Simulation summary

formula & symmetry & theory & remark & energy of formation [eV/atom] & measured \\
\hline
ErAu$_{2}$ & No. 139 & optB88-vdW & - & -0.96 & - \\
monazite-type EuPO$_{4}$ & - & r2SCAN+D4 & - & -3.02 & formation enthalpy -1870 kJ/mol (powder, 298 K, oxide melt solution calorimetry) \\
TlAsSe2 & P21/c & revPBE+D3 & - & -0.22 & - \\
Ni2SiO4 & Fd-3m & PBE+D3 & D3 may have made this false & -1.55 & formation enthalpy -328 kcal/mol, or -2.03 eV/atom (spinel, 298 K) \\